lithium alanate (P-43m), (110) in-plane biaxial strain of -0.75% | PBEsol (remark: without LO-TO splitting) | top zone-centre optical mode: 1897 cm^-1; vs measured: unstrained LiAlH4 (P21/c): highest zone-centre phonon 1837 cm⁻¹ (Raman)
hexagonal-diamond germanium (P63/mmc), -2.25% axial strain in the [11-20] direction | Tersoff (force field) (remark: without LO-TO splitting) | top zone-centre optical mode: 343 cm^-1; vs measured: unstrained Ge (4-layer polytype, P63/mmc): highest zone-centre phonon 299 cm⁻¹ (powder, Raman)
NbTlCs4Br12 (R-3m) | SevenNet-l3i5 (machine-learned potential) (remark: without LO-TO splitting) | top zone-centre optical mode: 227 cm^-1
alpha-cristobalite SiO2 (P41212), -0.5% uniaxial strain along [001] | SevenNet-0 (machine-learned potential) (remark: without LO-TO splitting) | top zone-centre optical mode: 1165 cm^-1; vs measured: unstrained SiO2 (P41212): highest zone-centre phonon 1196 cm⁻¹ (powder, infrared spectroscopy)
AgW4 (I4/mmm) | PET-OMat-S (machine-learned potential) (remark: without LO-TO splitting) | top zone-centre optical mode: 205 cm^-1
AlB2-type HfB2 (P6/mmm), +1.5% uniaxial strain along [0001] | PET-OMat-S (machine-learned potential) (remark: without LO-TO splitting) | top zone-centre optical mode: 801 cm^-1
Al2GaAsSb2 (Imm2), P = 3 GPa | PBEsol (remark: without LO-TO splitting) | top zone-centre optical mode: 369 cm^-1
Ti2Ta2CN3 (Pmm2) | PET-MAD-S 1.6 (machine-learned potential) (remark: without LO-TO splitting) | top zone-centre optical mode: 662 cm^-1
Mn2VNbO6 (R3) | MACE-MPA-0 (machine-learned potential) (remark: not the ground state; without LO-TO splitting) | top zone-centre optical mode: 706 cm^-1
molybdenum(IV) telluride, two-dimensional (2D) nanosheet | MS2 (remark: without LO-TO splitting) | top zone-centre optical mode: 300 cm^-1
AuYNa2F6 (Fm-3m) | PET-MAD-S 1.6 (machine-learned potential) (remark: without LO-TO splitting) | top zone-centre optical mode: 538 cm^-1
Co3Ru3MoTi (Pm) | SevenNet-l3i5 (machine-learned potential) (remark: without LO-TO splitting) | top zone-centre optical mode: 264 cm^-1
InNi6As (P4/mmm) | MACE-MPA-0 (machine-learned potential) (remark: without LO-TO splitting) | top zone-centre optical mode: 241 cm^-1
Ga3InN4 (P-4m2), (001) in-plane biaxial strain of -1.2% | GFN1-xTB (tight binding) (remark: without LO-TO splitting) | top zone-centre optical mode: 496 cm^-1
HfZr2CN2 (I4/mmm) | PET-MAD-S 1.6 (machine-learned potential) (remark: without LO-TO splitting) | top zone-centre optical mode: 555 cm^-1
KCu2Se2 (I4/mmm) | PBEsol (remark: without LO-TO splitting) | top zone-centre optical mode: 199 cm^-1
Cd6SeS2Te3 (P31m) | Stillinger-Weber (force field) (remark: without LO-TO splitting) | top zone-centre optical mode: 340 cm^-1
Cu2NiCo (P3m1) | PET-OMat-S (machine-learned potential) (remark: without LO-TO splitting) | top zone-centre optical mode: 293 cm^-1
SiGe3 (P-4m2), (001) in-plane biaxial strain of +3.6% | PBEsol (remark: without LO-TO splitting) | top zone-centre optical mode: 371 cm^-1
AlMnLa2O6 (R-3) | PET-OMat-S (machine-learned potential) (remark: without LO-TO splitting) | top zone-centre optical mode: 680 cm^-1
tetragonal tungsten silicide, -2% axial strain in the [100] direction | MACE-MPA-0 (machine-learned potential) (remark: without LO-TO splitting) | top zone-centre optical mode: 412 cm^-1; vs measured: WSi2 (I4/mmm): highest zone-centre phonon 450 cm⁻¹ (film, Raman scattering)
TiCaLiH6 (F-43m) | PET-OMat-S (machine-learned potential) (remark: without LO-TO splitting) | top zone-centre optical mode: 1616 cm^-1
Bi2SSeTe, sheet, -1.5% biaxial strain in its plane | r2SCAN (remark: without LO-TO splitting) | top zone-centre optical mode: 239 cm^-1
rock-salt lithium chloride (Fm-3m) | PBE+D3 (remark: without LO-TO splitting) | top zone-centre optical mode: 183 cm^-1; vs measured: LiCl (Fm-3m): highest zone-centre phonon 201 cm⁻¹ (film, far-infrared transmission)
cubic perovskite BaMoO3 (Pm-3m) | PBE (remark: without LO-TO splitting) | top zone-centre optical mode: 522 cm^-1
Al2Au2Th (P4/nmm), (110) in-plane biaxial strain of -1.5% | r2SCAN (remark: without LO-TO splitting) | top zone-centre optical mode: 349 cm^-1
B2 HfRu (Pm-3m) | MACE-MPA-0 (machine-learned potential) (remark: without LO-TO splitting) | top zone-centre optical mode: 146 cm^-1
ZnMgO2 (R3m) | PBEsol (remark: without LO-TO splitting) | top zone-centre optical mode: 612 cm^-1
β-PtTi | PBEsol (remark: without LO-TO splitting) | top zone-centre optical mode: 152 cm^-1
SnNiAuIn (P3m1) | PET-OMat-S (machine-learned potential) (remark: without LO-TO splitting) | top zone-centre optical mode: 214 cm^-1
Y2ScInN4 (C2/m), +2% biaxial strain in the (100) plane | PBE (remark: without LO-TO splitting) | top zone-centre optical mode: 532 cm^-1
L10 AuCu (P4/mmm), +1% biaxial strain in the (001) plane, other dimensions held | PBEsol (remark: without LO-TO splitting) | top zone-centre optical mode: 192 cm^-1